When La3LuO6 (Cm) is calculated with MACE-MPA-0 (machine-learned potential), the average volume per atom is 15.8 Å³ per atom.
When ordered Sn0.5Ge0.5Se (Pmc2_1) is calculated with rev-vdW-DF2, the average volume per atom is 25.4 Å³ per atom.
When orthorhombic perovskite magnesium metagermanate is calculated with DFT-PBEsol, the average volume per atom is 9.2 Å³ per atom. In the lab, MgGeO3 (C2/c) shows a volume of 10.88 Å³/atom (293 K, diffraction).
We ran DFT-PBEsol on ordered GeZr0.5Ti0.5O4 (C222) and found that its average volume per atom is 11.7 Å³ per atom.